Simulation summary

BEEF-vdW run on Ba (barium) in Im-3m, cubic finished: average volume per atom = 62 Å³/atom [expt.: volume = 62.50 Å³/atom (5 K, diffraction)]
HSE06+D3 run on YNiC2 in Amm2 finished: lattice parameter a = 3.516 Å, lattice constant b = 4.441 Å, lattice parameter c = 5.945 Å [expt.: a = 3.572, b = 4.507, c = 6.032 Å (single crystal, 320 K, single-crystal X-ray diffraction, on the paper's own axes)]
PBE+D3 run on scheelite-type calcium molybdate in I41/a, tetragonal (remark: the highest of several in any direction) finished: LO(Γ) frequency = 892 cm-1
PBE+D3 run on 1T-VSe2 in P-3m1 finished: C33 = 47.7 GPa, C44 = 24.2 GPa, C66 = 58.9 GPa